DFT results

formula, space group, system, theory, remark, result, lab value
o-HfO2, Pca21, "uniaxially strained by +2% along [100], zero transverse strain", DFT (PBE), -, mean nearest-neighbour distance 2.066 Å; shortest O nearest-neighbour distance 2.040 Å; longest O–neighbour distance in the first coordination sphere 2.353 Å, -
1T-TiSe2, P-3m1, "ε_biax = -3.6% in the (0001) plane, all other strains zero", PBE+D3(BJ), without LO-TO splitting, highest optical phonon frequency at Γ 338 cm-1, -
Lu2Pd2Sn, P4/mbm, -, r2SCAN meta-GGA, -, formation enthalpy -0.95 eV per atom, -
ordered CdGe0.5Si0.5O3, R3, -, HSE06@PBE, -, computed smallest valence-to-conduction band gap at the same k-point 3.441 eV, -
Co2Pd4Ge2Si, Pm, -, DFT (PBE), -, calculated density 9.258 g cm⁻³; mean nearest-neighbour distance 2.396 Å; unit-cell edge length a 6.390 Å; cell parameter along the b axis 3.555 Å; cell parameter along the c axis 6.400 Å; conventional unit cell angle β 117.8 °, -
FePt2Ni3, P4/mmm, +2% (001) biaxial strain, DFT (PBEsol), -, unit-cell edge length a 2.688 Å; cell parameter along the c axis 10.27 Å; calculated density 13.92 g cm⁻³; mean nearest-neighbour distance 2.524 Å; shortest Pt nearest-neighbour distance 2.595 Å; longest Pt–neighbour distance in the first coordination sphere 2.688 Å, -
YGaAl2N4, P3m1, lattice fixed to that of InGaAl2N4, DFT (PBEsol), without LO-TO splitting, highest optical phonon frequency at Γ 821 cm-1, -
CaSnCl4, P4/nmm, -, rev-vdW-DF2, -, formation enthalpy -1.69 eV per atom, -
LaYCr2O6, R3, -, DFT (PBEsol), doubtful: it includes the strain energy of another functional's geometry, formation enthalpy -2.85 eV per atom, -
rhombohedral CrBr3, -, -, optB86b-vdW, -, net magnetic moment μ 0.75 Bohr magnetons per atom, "saturation moment per atom = 0.75 μB (layered rhombohedral, magnetization)"
GeCSe4, C2/m, P = 6 GPa, DFT (PBEsol), -, volume per atom 20.1 A^3/atom, -
PdNi2ZnSb4, P2/m, +3% (100) biaxial strain, MACE-MPA-0 (machine-learned potential), -, elastic strain energy 16.05 meV/atom; ⟨σ∥⟩ (tension positive) 4.152 GPa, -